Computed values

Within r²SCAN, kotulskite (PdTe) (P6$_3$/mmc, hexagonal) (-2.25% [0001] uniaxial strain) is found to have a lattice constant a of 4.214 Å, a lattice constant c of 5.607 Å, a density of 9.012 g/cm³, a mean distance to the nearest neighbour of 2.806 Å, a shortest distance from Pd to its first shell of neighbours of 2.803 Å and a longest distance from Pd to its first shell of neighbours of 2.808 Å. Measurements on unstrained PdTe (kotulskite, nickeline type, P63/mmc) find a density of 9.18 g/cm³. Measurements on unstrained PdTe (P63/mmc) find a = 4.152, c = 5.672 Å (diffraction).

WC-type MoP (+2.4% [1$\bar{1}$00] uniaxial strain) was studied in r2SCAN+SOC, where its volume equals 14.6 Å³ per atom. In the lab, unstrained MoP (P-6m2) shows a volume of 14.35 Å³/atom (diffraction).

IrPdCuGa (F$\bar{4}$3m, cubic) was studied in PBEsol, where its bulk modulus equals 220 GPa.

Cs$_2$SrZn$_2$S$_4$ (C2/m, monoclinic) was studied in r²SCAN, where its volume equals 28.2 Å³ per atom.